Computed values

formula; symmetry; system; theory; remark; result; measured
skippenite (Bi2Se2Te); R-3m; +3.6% shear strain between [1-100] and [11-20]; r2SCAN+rVV10; -; computed Eg (direct) 0.894 eV; unstrained Bi2Se2Te (alloy, R-3m): band gap 0.25 eV (ARPES at 10-80 K)
BeCN2; #119; +2% [001] uniaxial strain, lateral dimensions fixed; DFT-PBEsol; -; frequency of the lowest Γ-point optical mode (negative values denote imaginary frequencies) 354.6 cm^-1; -
K3AgC4N4; #161; -; DFT (r2SCAN); -; electron band mass 3.35 m0; -
Li2GaVO4; #82; -; DFT-PBEsol; without LO-TO splitting; maximum zone-center phonon frequency (no LO-TO splitting) 628 cm^-1; -
Be5STe4; #160; -; hybrid DFT (HSE06); -; "a-axis length 3.886 Å; unit-cell parameter c 47.44 Å; D_calc 4.718 g cm⁻³; average nearest-neighbor distance 2.330 Å; shortest Te nearest-neighbour distance 2.398 Å; largest Te–ligand distance in the first coordination shell 2.438 Å"; -
Hf2ZrTeS4Se; #8; -; HSE06+D3(BJ); -; computed band gap 0.48 eV; -
HgZnSSe; #160; -0.5% biaxial strain parallel to (0001); hybrid DFT (HSE06); -; computed Eg (direct) 0.657 eV; -
LiSr2AsO; #123; -; SCAN; -; enthalpy of formation -1.86 eV/atom; -
Mn2FeCoNi8; #69; -; AM05; "not the ground state; doubtful: it includes the strain energy of another functional's geometry"; mixing energy relative to MnCoNi4 and MnFeNi4 in the Pmmm structure -6.229 meV per atom; -
Mg2ZnTe3; #36; -; DFT-PBEsol; -; enthalpy of formation -0.67 eV/atom; -
Ti3ZnAl2; #123; -; hybrid DFT (HSE06); -; atomic volume 15.8 Å3/atom; -
Cd2Mg2SeTe3; P3m1; +4.5% shear strain between [1-100] and [11-20]; hybrid DFT (HSE06); -; computed band gap 1.91 eV; -
Ga; #63; pressurized to 12 GPa; DFT-PBEsol; without LO-TO splitting; maximum zone-center phonon frequency (no LO-TO splitting) 243 cm^-1; Ga (Cmce) at ambient pressure: highest zone-centre phonon 246 cm⁻¹ (Raman scattering)
Ti2BP; P63/mmc; -; DFT-PBEsol; -; atomic volume 13.1 Å3/atom; -
CsLiZrF6; #149; -; DFT (r2SCAN); -; enthalpy of formation -3.66 eV/atom; -
TaNi5; #65; -0.75% biaxial strain parallel to (001); DFT-PBEsol; without LO-TO splitting; maximum zone-center phonon frequency (no LO-TO splitting) 283 cm^-1; -